Computed values

| Formula | Symmetry | System | Method | Remark | Theoretical electronic band gap [eV] | observed |
|---|---|---|---|---|---|---|
| trigonal ordered ScIn₀.₅Ga₀.₅O₃ | P3̄m1 | -3% uniaxial strain along [0001], other dimensions held | DFT-HSE06 | - | 3.86 | - |
| trigonal Na₂PtO₂ | P3̄m1 | - | DFT-HSE06 | - | 0.00 | - |
| YAuNiGe2 | I-4m2 | on the lattice of YCuNiGe2 | HSE03 | - | 0.00 | - |
| rhombohedral Cd₂InN | R3̄m | - | DFT-HSE06 | - | 0.00 | - |
| MoPt2-type VPt2 | Immm | -2.25% biaxial strain in the (010) plane | DFT (LDA) | - | 0.00 | - |
| monoclinic ordered InAs₀.₂Sb₀.₈ | Cm | - | DFT-PBEsol | - | 0.00 | - |
| trigonal Hg₂Cd₄S₃Se₃ | P3m1 | - | DFT (LDA) | - | 0.00 | - |
| orthorhombic copper metasilicate | Pmma | +1.5% uniaxial strain along [010] | HSE06+D3(BJ) | not the ground state | 3.85 | unstrained CuSiO3 (dehydrated dioptase, R-3): band gap = 3.52 eV (powder, 300 K, UV-VIS reflectance) |
| trigonal Cd₅ZnSe₆ | P3m1 | - | B3LYP+SOC | - | 1.61 | - |
| GaAl3Sb4 | Pmm2 | - | GW (G0W0@HSE06) | - | 1.63 | - |
| trigonal ZrMoS₃Te | P3m1 | - | r²SCAN+rVV10 | - | 0.00 | - |
| KBrF2 | P63/mmc | - | GW (G0W0@r²SCAN) | - | 7.04 | - |